ordered Ga$_{0.5}$Al$_{0.5}$O in #166 / r2SCAN meta-GGA / free path beyond which half of the heat is carried at 300 K by the Boltzmann equation in r2SCAN 40.1 nm / share of the heat-carrying phonons' scattering that is by four-phonon collisions at 300 K by the Boltzmann equation in r2SCAN 14.0 %
ordered InSb$_{0.75}$P$_{0.25}$ in #121 / r2SCAN+rVV10 / density 5.52 g/cm³ / energy above competing phases 21 meV/atom / cohesive energy 3.02 eV/atom
HoFeB in P4/nmm / r2SCAN+rVV10 (remark: 4f moments left out; the magnetic order is undecided) / magnetic moment 0.55 μB/atom
Li$_{5}$MgIn$_{2}$ in #166 / r2SCAN meta-GGA / lowest plasma frequency of any direction 6.23 eV / highest plasma frequency of any direction 6.57 eV / plasma frequency along a 6.57 eV / plasma frequency along b 6.57 eV / plasma frequency along c 6.23 eV / root-mean-square Fermi velocity 9.69 10⁵ m/s
La$_{3}$Rh$_{4}$Ge$_{4}$ in #71 / r2SCAN meta-GGA / volume 20.5 Å³/atom
CsMgSbTe$_{3}$ in #36 / HSE06 hybrid DFT / computed band gap 0.98 eV
Cu2ZnSiTe3S in P1 / r2SCAN+rVV10 / formation energy -0.29 eV/atom
Mg$_{2}$VCl$_{6}$ in #12 / r2SCAN+U+rVV10 / formation energy -1.98 eV/atom
Y$_{3}$Sb$_{2}$Te in #139 / the Boltzmann equation for a metal (on r2SCAN's electron-phonon coupling, with PBEsol's spin-orbit correction) / mean free path of electrons at 300 K in r2SCAN, with any correction for spin-orbit coupling 12.2 nm / phonon-limited resistivity at 300 K in r2SCAN, with any correction for spin-orbit coupling 21.71 μΩ cm / resistivity at 300 K of a square wire 8 nm wide in r2SCAN, with any correction for spin-orbit coupling 41.4 μΩ cm / Drude lifetime of the electrons at 300 K in r2SCAN, with any correction for spin-orbit coupling 15.2 fs / ratio of the highest to the lowest resistivity by direction in r2SCAN, with any correction for spin-orbit coupling 1.00 / phonon-limited resistivity at 300 K along the best direction in r2SCAN, with any correction for spin-orbit coupling 21.71 μΩ cm
Re$_{3}$Ni$_{4}$ in #139, (103) facet, spin-restricted / r2SCAN meta-GGA / surface energy 2.90 J/m2
calcite-type aluminum orthoborate / HSE06 hybrid DFT / computed band gap 7.96 eV
CaZn$_{11}$ in #141, (411) facet / r2SCAN meta-GGA / surface energy 1.18 J/m2
YCu$_{4}$Zn$_{2}$ in #139, (112) facet / r2SCAN meta-GGA / work function 3.80 eV
Ca$_{2}$Sb$_{2}$S$_{5}$ in #14 / r2SCAN+rVV10 / density 3.56 g/cm³ / energy above competing phases 1 meV/atom / cohesive energy 4.10 eV/atom [experiment: density = 3.52 g/cm³ (X-ray density, X-ray diffraction)]
Ge2As2Te5 in P-3m1 / r2SCAN+D4 / density 6.28 g/cm³ / energy above competing phases 39 meV/atom [experiment: density = 6.3 g/cm³ (trigonal, X-ray density)]
Cu₂Ge₂Nd in I4/mmm / r2SCAN meta-GGA / bulk modulus 107 GPa
NbSbO5 in C2/c / the Bethe-Salpeter equation for an X-ray absorption spectrum (on r2SCAN's bands) (remark: at one of O's 3 sites) / cross-section at the first peak of the O K edge by the Bethe-Salpeter equation 1.76 Mb
CdSe in P3221, (10-10) surface / r2SCAN+rVV10 (remark: perhaps lowered by a distortion) / surface energy 0.48 J/m2
VWNi$_{6}$ in #123 / r2SCAN, from the Fermi surface / mean plasma frequency 3.99 eV
B2 MnHg, (211) facet / r2SCAN meta-GGA / surface energy 0.92 J/m2
Lu$_{2}$CoGe$_{6}$ in #38 / r2SCAN meta-GGA / density 8.50 g/cm³ / energy above competing phases 52 meV/atom / cohesive energy 4.48 eV/atom / states at Fermi level 0.39 per eV per atom
Li$_{3}$MgGe in #63 / r2SCAN+rVV10 / plasma frequency along a 3.82 eV / plasma frequency along b 3.27 eV / plasma frequency along c 3.94 eV / highest plasma frequency of any direction 3.94 eV
ZrAs in Fm-3m / r2SCAN meta-GGA / volume 20.3 Å³/atom [experiment: ZrAs (P63/mmc): volume = 20.16 Å³/atom (diffraction)]
MnFeO$_{3}$ in #73, gap: own, wavelength: 614, thickness: 200 / r2SCAN+U / computed height of the onset of absorption above the band gap 0.34 eV / computed Kane energy of the transition across the least direct gap 0.01 eV / refractive index at 614 nm 2.88 / birefringence at 614 nm 0.054
SrZr$_{4}$O$_{9}$ in #85 / HSE06 hybrid DFT / magnetic moment 0.00 μB/atom
AuScS$_{2}$ in #166 / r2SCAN meta-GGA / formation energy -1.39 eV/atom
gadolinium cuprate (Gd$_{2}$CuO$_{4}$) in #139 / r2SCAN+U / magnetic moment 0.00 μB/atom
Th$_{7}$Ir$_{3}$ in #186 / r2SCAN meta-GGA / formation energy -0.71 eV/atom
Ho$_{2}$TeSe$_{2}$ in #71 / HSE06 hybrid DFT / lattice thermal conductivity in its best direction at 300 K by the Boltzmann equation in HSE06 3.85 W/(m K)
La$_{2}$ZnPdO$_{6}$ in #14 / r2SCAN meta-GGA / bulk modulus 160 GPa
Sc3Co3Al in Cmcm / r2SCAN meta-GGA / bulk modulus 105 GPa
AlGeTe$_{3}$ in #162 / r2SCAN+D4 / lattice thermal conductivity along a at 300 K by the Boltzmann equation in r2SCAN 5.19 W/(m K) / lattice thermal conductivity along b at 300 K by the Boltzmann equation in r2SCAN 5.19 W/(m K) / lattice thermal conductivity along c at 300 K by the Boltzmann equation in r2SCAN 0.95 W/(m K) / share of the heat-carrying phonons' scattering that is by four-phonon collisions at 300 K by the Boltzmann equation in r2SCAN 5.0 % / free path beyond which half of the heat is carried at 300 K by the Boltzmann equation in r2SCAN 44.8 nm / mean lattice thermal conductivity with one isotope of each element at 300 K by the Boltzmann equation in r2SCAN 3.84 W/(m K)